Crystal; Symmetry; Case; Functional; Remark; Result; measured
Cu3Au4Co; P3m1, no. 156; -; GGA-PBEsol; -; atomic volume 14.4 Å³ per atom; -
In2Se3S2; Cm, no. 8; -; HSE; -; atomic volume 26.8 Å³ per atom; -
Co5Ca; P6/mmm, no. 191; -; GGA-PBEsol; -; computed band gap 0.00 eV; -
CO2; P42/mnm; at 1 GPa; HSE06+D3; doubtful: two programs disagree under rVV10; "length of lattice vector a 4.188 Å; volumetric change -9.595 %"; -
FeBaGeO6; P312, no. 149; same cell size and shape as BaRuGeO6; rSCAN; -; magnetization M 0.22 μB per atom; -
Au2Ag6Bi; Immm; -; BEEF-vdW; doubtful; density of electronic states g(E) within roughly 0.2 eV on either side of the Fermi level 0.280 states/eV per atom; -
In3Cu4Ag; P3m1, no. 156; -; PET-OMat-S (machine-learned potential); -; atomic volume 17.7 Å³ per atom; -
Co4Mn3; I4/mmm, no. 139; -; GGA-PBEsol; -; "ρ 8.658 g/cc; average nearest-neighbor distance 2.418 Å; length of lattice vector a 2.803 Å; unit-cell edge length c 19.56 Å; mean distance d_avg of the 8 nearest atoms from the Mn site 2.422 Å"; -
Sn2ScNaO6; R3, no. 146; -; WC; -; electron effective mass m* 0.39 m_0; -
Pt5Mo; P-62m, no. 189; -; r²SCAN; -; enthalpy of formation -0.18 eV per atom; -
ZnPbTe2; P3m1, no. 156; -; EV93; -; electron effective mass m* 0.57 m_0; -
InSeO3F; P-1; -; SevenNet-0 (machine-learned potential); -; atomic volume 15.6 Å³ per atom; -
NbIr; Pmma; -; LDA; doubtful: it includes the strain energy of another functional's geometry; enthalpy of formation -0.53 eV per atom; -
W2CoIrSi2; R-3m; on the lattice of W2CoNiSi2; r²SCAN; -; "average nearest-neighbor distance 2.368 Å; mean distance d_avg of the 8 nearest atoms from the Ir site 2.465 Å"; -
PbCuTiH6; F-43m; -; r²SCAN; -; "density of electronic states g(E) within roughly 0.2 eV on either side of the Fermi level 0.400 states/eV per atom; spin polarisation of the electronic states near the Fermi level 81.38 %; maximum local spin moment 0.616 Bohr magnetons"; -
tetragonal zircon bismuth vanadate; I41/amd, no. 141; -; PBE0; -; computed band gap 4.46 eV; -
Bi2Si3O9; P63/m, no. 176; uniaxial [1-100] strain of -1.2%; GGA-PBEsol; -; "directionally averaged hole effective mass (harmonic mean) 1.918 m_0; strain energy E_s 0.887 meV per atom; applied uniaxial stress (σ > 0 for tension) -1.451 GPa"; -
SnReS2Se2; P-3m1, no. 164; -; LDA+SOC; -; "density of electronic states g(E) within roughly 0.2 eV on either side of the Fermi level 0.713 states/eV per atom; maximum local spin moment 0.050 Bohr magnetons"; -
C4H6N2Se2Ge; Pmmn; -; rVV10; doubtful: it relaxed to a cell whose proportions differ from the given one's by over 8%; "directionally averaged hole effective mass (harmonic mean) 1.340 m_0; Hill shear modulus 5.33 GPa; Young's modulus E in the Hill approximation 13.76 GPa; Voigt-Reuss-Hill Poisson ratio ν_VRH 0.291"; -
CuPt7; Fm-3m, no. 225; uniaxial [111] strain of -1%; GFN1-xTB (tight binding); -; atomic volume 16.8 Å³ per atom; unstrained CuPt7 (Fm-3m): volume 14.77 Å³/atom (diffraction)
Pt6MnCr; P4/mmm, no. 123; biaxial ε_∥ = +1%, (110) plane; r2SCAN-L; -; magnetization M 0.91 μB per atom; -
Cs2CeBr6; P-3m1; -; HSE; -; bulk modulus 8 GPa; -
NiMnP; P4/nmm, no. 129; -; MACE-MPA-0 (machine-learned potential); -; lowest zone-center optical phonon frequency (negative if imaginary) 125.9 cm-1; -
Ta2TiO6; Cm; -; GGA-PBEsol; -; enthalpy of formation -2.88 eV per atom; -
Ti2Co4GeAl; P4/mmm, no. 123; -; r²SCAN; -; "density of electronic states g(E) within roughly 0.2 eV on either side of the Fermi level 0.329 states/eV per atom; spin polarisation of the electronic states near the Fermi level 97.88 %; maximum local spin moment 1.041 Bohr magnetons"; -
SrCd2Sn2; P21/m; on the lattice of SrZn2Sn2; r²SCAN; -; "average nearest-neighbor distance 2.820 Å; average distance from the Cd site to its first coordination shell 2.812 Å"; -
Zr8OsRu; P-1; +1.6% uniaxial strain along [001]; HSE; -; computed band gap 0.00 eV; -
Sr4SeTe3; Cmmm; -2.4% uniaxial strain along [100]; HSE; -; atomic volume 35.4 Å³ per atom; -
Bi2Te3; P-3m1; -2% biaxial strain in the (0001) plane; LDA; -; electron effective mass m* 0.11 m_0; unstrained Bi2Te3 (tetradymite, R-3m): electron mass 0.58 m_e (density-of-states)
Rh4MnTi5; P4/mmm, no. 123; -; r²SCAN; -; "length of lattice vector a 2.981 Å; unit-cell edge length c 16.16 Å; ρ 8.159 g/cc; average nearest-neighbor distance 2.624 Å"; -
C10H8N2O2S; P-1; -; rVV10; doubtful; b-axis lattice constant 6.882 Å; a = 4.564, b = 7.049, c = 15.476 Å (single crystal, single-crystal X-ray diffraction, on the paper's own axes)
ZrMo2SiC4; P3m1; +0.5% biaxial strain in the (11-20) plane; r²SCAN; -; "length of lattice vector a 3.440 Å; unit-cell edge length c 10.19 Å; ρ 5.740 g/cc; average nearest-neighbor distance 1.987 Å; smallest first-neighbour distance of zirconium 2.140 Å; longest Zr–neighbour distance in the first coordination sphere 2.369 Å"; -